According to r²SCAN+SOC, tetragonal Ta$_5$Rh$_4$Pd [#123] (remark: doubtful: it includes the strain energy of another functional's geometry) has an E$_{form}$ of -0.46 eV/atom. At the DFT (PBEsol) level, a (010)-oriented monoclinic K$_2$SrZn$_2$S$_4$ surface [#12] (slab thickness = 8.0 Å) shows a computed minimum vertical band gap of 1.463 eV. According to PBEsol+D3, a neutral O vacancy (V$_{\mathrm{O}}$) (site 1 of 4) in monoclinic RbLiCd$_3$O$_4$ [#8] (27-atom simulation cell, with respect to the elemental phases) (remark: doubtful: it includes the strain energy of another functional's geometry) has an E$_{form}$ of 3.22 eV. According to DFT (PBEsol), a (100)-oriented tetragonal ordered Cd$_{0.2}$Hg$_{0.8}$S$_{0.2}$Se$_{0.8}$ surface [#119] (slab thickness = 6.4 Å) has a VBM depth below vacuum of 5.34 eV. According to DFT-LDA, In2TaNbO8 [C2] (remark: doubtful: it includes the strain energy of another functional's geometry) has an E$_{form}$ of -2.67 eV/atom. At the DFT (r2SCAN) level, the (001) surface of ScIrGa2 [P21/m] (4.8 Å film) shows a mean nearest-neighbour distance of 2.536 Å, a z$_{max}$ − z$_{min}$ of the slab's atomic positions of 2.657 Å and a minimum nearest-neighbour distance of 2.522 Å. According to DFT (PBEsol), monoclinic Sn$_3$TeSe$_3$ [#11] has a near-Fermi-level density of states (DOS, window half-width ≈ 0.4 eV) of 0.384 states/eV per atom. According to LAK, a neutral In-on-As antisite defect (In$_{\mathrm{As}}$) (next to 1 Al and 3 In) in trigonal ordered In$_{0.5}$Al$_{0.5}$As$_{0.5}$Sb$_{0.5}$ [#156] (32-atom simulation cell, with respect to the elemental phases) (remark: doubtful: it includes the strain energy of another functional's geometry) has an E$_{form}$ of 2.55 eV. According to r²SCAN+D3(BJ)-ATM, a (100)-oriented orthorhombic ZnInNO surface [#29] (slab thickness = 14.7 Å) has an EA of 4.89 eV. According to MACE-MPA-0 (machine-learned potential), trigonal Mg$_2$CdZn$_3$S$_6$ [#157] has an E$_{form}$ of -0.97 eV/atom. At the hybrid DFT (HSE06) level, monoclinic Rb$_2$PuO$_2$Br$_4$ [#12] shows a maximum local spin moment of 2.330 μB. At the DFT (r2SCAN) level, the (10-10) surface of FeCo3Ni3 [P63/m] (11.3 Å film) shows a magnetic moment of 1.52 μB/atom. At the DFT (PBEsol) level, W2RuPt [I4/mmm] shows a C13 of 218.0 GPa, a C33 of 569.2 GPa, a C44 of 220.1 GPa, a Hill-averaged Poisson ratio of 0.273, a longitudinal sound speed in the polycrystalline material of 5.531 km s⁻¹ and a polycrystalline shear wave velocity of 3.090 km s⁻¹. At the hybrid DFT (HSE06) level, orthorhombic ordered GaP$_{0.5}$As$_{0.5}$ [#26] shows a computed largest gap near E$_F$ of 1.923 eV and a computed ε(lowest unoccupied) − ε(highest occupied) of 1.923 eV. Measurements on GaP0.5As0.5 (alloy, F-43m) find a band gap of 2.0 eV (300 K). According to DFT-LDA, a (0001) film of MoRu2 (about 13 Å thick, with Ni for the outermost Ru) has an electron work function of 4.60 eV. According to hybrid DFT (HSE06), a neutral K vacancy (V$_{\mathrm{K}}$) (site 1 of 2) in rhombohedral K$_2$TlSbCl$_6$ [#146] (simulation box of 30 atoms) has a computed largest gap near E$_F$ of 2.449 eV and a computed ε(lowest unoccupied) − ε(highest occupied) of 0.000 eV. According to rVV10, a nanosheet of monoclinic Hf$_2$VSnS$_8$ [#10] (1 ML) has an E$_{form}$ of -1.06 eV/atom. At the hybrid DFT (HSE06) level, a (100)-oriented orthorhombic ordered AlAs$_{0.6}$Sb$_{0.4}$ surface [#44] (slab thickness = 8.3 Å) shows an EA of 3.97 eV. According to DFT (r2SCAN), a neutral Ba vacancy (V$_{\mathrm{Ba}}$) in monoclinic Ba$_2$CoSi$_2$O$_7$ (24-atom simulation cell, with respect to the elemental phases) has an E$_{form}$ of 7.50 eV. According to SevenNet-l3i5 (machine-learned potential), a Cu substitutional on Ni (Cu$_{\mathrm{Ni}}$) in L12 PtNi$_3$ (substitution level 1/24) has a substitutional energy of -0.04 eV. According to GAM, a (010)-oriented orthorhombic Ag$_3$GeS$_4$ surface [#31] (slab thickness = 13.6 Å) (remark: doubtful: it includes the strain energy of another functional's geometry) has a surface energy of 0.14 J m-2. According to hybrid DFT (HSE06), rhombohedral Ba$_3$Sc$_4$O$_9$ [#166] has a computed largest gap near E$_F$ of 4.963 eV and a computed ε(lowest unoccupied) − ε(highest occupied) of 4.963 eV. According to DFT (r2SCAN), tetragonal NbVAl$_6$ [#123] has a lattice constant a of 3.793 Å and a c-axis length of 8.406 Å. According to DFT (r2SCAN), a (110)-oriented monoclinic CsNaMgO$_2$ surface [#15] (slab thickness = 10.0 Å) has a surface energy of 0.46 J m-2. According to DFT-LDA, a (10$\bar{1}$0)-oriented hexagonal Y$_6$Ga$_2$Al surface [#189] (slab thickness = 13.5 Å) (remark: doubtful: it includes the strain energy of another functional's geometry) has a surface energy of 1.08 J m-2. At the DFT-LDA level, tetragonal Sc$_3$CoCu$_2$ [#123] shows a magnetic moment of 0.00 μB/atom. At the DFT (PBEsol) level, tetragonal ordered Mg$_{0.5}$Hg$_{0.5}$S [#122] shows a computed largest gap near E$_F$ of 1.234 eV and a computed ε(lowest unoccupied) − ε(highest occupied) of 1.234 eV. At the DFT (PBEsol) level, cubic Sr$_2$ZrTaO$_6$ [#225] shows a max. Γ phonon freq. (computed cell) of 821.5 cm^-1, a Hill-averaged Poisson ratio of 0.301, a longitudinal sound speed in the polycrystalline material of 6.588 km s⁻¹, a polycrystalline shear wave velocity of 3.516 km s⁻¹ and a Debye temperature Θ$_D$ from the average sound velocity of 490.9 K. At the DFT-LDA level, tetragonal Ir$_4$Ni$_4$Pd [#139] shows a magnetic moment of 0.14 μB/atom. At the DFT (PBEsol) level, orthorhombic Rh$_3$Ni [#69] (remark: doubtful: it relaxed to a cell whose proportions differ from the given one's by over 8%) shows a C13 of 207.6 GPa, a C33 of 418.7 GPa, a C44 of 181.5 GPa, a maximum local spin moment of 0.456 μB, a Hill-averaged Poisson ratio of 0.279 and a longitudinal sound speed in the polycrystalline material of 6.206 km s⁻¹. At the hybrid DFT (HSE06) level, Pt2AgB [P21/m] shows a near-Fermi-level density of states (DOS, window half-width ≈ 0.4 eV) of 0.194 states/eV per atom. According to DFT-LDA, a (110)-oriented orthorhombic Ge$_3$C$_2$ surface [#44] (slab thickness = 11.4 Å) has a computed E$_g$ of 0.22 eV.